Formula; Symmetry; Case; Method; Remark; Result; experiment
orthorhombic LaTaN2O; Fmmm, no. 69; (110)-oriented surface, 11.2 Å thick film; DFT-PBEsol; -; "mean distance to the nearest neighbour 2.061 Å; distance between the film's outermost nuclei 10.27 Å; shortest distance between two atoms 1.869 Å"; -
rhombohedral BiSbSeTe2; R3m, no. 160; two-dimensional crystal, 1L; hybrid DFT (HSE06); -; calculated smallest direct gap 1.455 eV; -
monoclinic ordered PdTe0.5Se1.5; P2_1, no. 4; neutral vacancy on the Se sublattice (V_{Se}) (site 2 of 3), 24 atoms per supercell, pure elements as reference; DFT-PBE; -; formation energy 1.51 eV; -
orthorhombic MgHfZrO5; Amm2, no. 38; -; MACE-MPA-0 (machine-learned potential); -; bulk modulus 129 GPa; -
tetragonal RbSr3AsSe2; P4/mmm, no. 123; Te at the As position (Te_{As}), 1/4 substitution; DFT-PBEsol; -; density of states within about 0.4 eV of the Fermi level 0.228 states/eV per atom; -
BAs; -; neutral As vacancy in a sheet, 32-atom cell; RPBE+D3; doubtful; calculated widest gap near the Fermi level 0.464 eV; -
trigonal MgZnSSe; P3m1, no. 156; neutral H interstitial (H_{i}), calculated in a cell of 36 atoms; DFT-PBE; -; largest shift of a host atom 0.586 Å; -
orthorhombic KTiSn2O6; Amm2, no. 38; -; DFT-PBEsol; -; formation energy -1.88 eV/atom; -
cubic Li3TlTe3; Pm-3m, no. 221; Sn at the Tl position (Sn_{Tl}), 1/8 substitution; optB88-vdW; doubtful; density of states within about 0.4 eV of the Fermi level 0.375 states/eV per atom; -
4H-SiC; -; (10-10)-oriented surface, 8.0 Å film with H-terminated surfaces; HSE06@PBE; -; calculated band gap 3.78 eV; bulk SiC (4H polytype, P63mc): band gap 3.26 eV
cubic CsI; Fm-3m, no. 225; (110)-oriented surface, 11.1 Å thick film; HSE06@PBE; -; ionization energy 5.85 eV; CsI (Pm-3m): ionisation energy 6.4 eV (photoemission threshold)
orthorhombic HfTi3NbN5; Imm2, no. 44; -; DFT (LDA); -; density of states within about 0.4 eV of the Fermi level 0.438 states/eV per atom; -
rhombohedral BiSbTe3; R3m, no. 160; two-dimensional crystal, 2 layers thick; PBE+D3(BJ); -; mean electron effective mass 0.09 m_e; -
CaBiS2F; -; Br substituting for S (4-fold site) in a sheet, 12.5% Br; DFT (r2SCAN); doubtful; work function 5.35 eV; -
hexagonal W2MoN3; P-62m, no. 189; -; PET-MAD-S 1.6 (machine-learned potential); -; "elastic constant C44 83.28 GPa; Poisson's ratio (Hill average) 0.332; longitudinal speed of sound in a polycrystal 5.944 km/s; transverse speed of sound in a polycrystal 2.981 km/s; elastic Debye temperature 460.5 K"; -
α-cristobalite-like CO2; P41212; (001) surface, 16.9 Å film; DFT (LDA); -; ionization energy 9.45 eV; -
RuPdSi4; R-3m; neutral Si vacancy (4-fold site), 24-atom cell, from the pure elements; DFT-PBE; -; formation energy 0.98 eV; -
orthorhombic ordered Ta0.5Nb0.5P; Imm2, no. 44; neutral vacancy on the P sublattice (V_{P}) (next to 2 Nb and 4 Ta), calculated in a cell of 36 atoms; optB88-vdW; -; calculated gap between filled and empty levels 0.000 eV; -
ZrO2; P42/nmc; (100) surface, 7.2 Å film; vdW-DF-cx; -; ionization energy 5.98 eV; -
orthorhombic Ba3Zr2SnO9; Cmmm, no. 65; -; DFT-PBEsol; -; formation energy -3.22 eV/atom; -
LiNiCdIn; F-43m; (110) surface, 4.5 Å film; DFT-PBEsol; -; work function 3.84 eV; -
zinc blende Si0.5Ge0.5; F-43m, no. 216; Mn at the Si position (Mn_{Si}), 1/16 substitution; DFT-PBE; -; substitution energy 1.87 eV; -
tetragonal ordered Ta0.75Nb0.25C; P4/mmm, no. 123; (110)-oriented surface, 4.5 Å thick film; DFT-PBE; -; surface energy 1.68 J/m2; -
Sn2Sb2Se5; Cm; (010) surface, 5.9 Å film; HSEsol; -; electron affinity 3.58 eV; -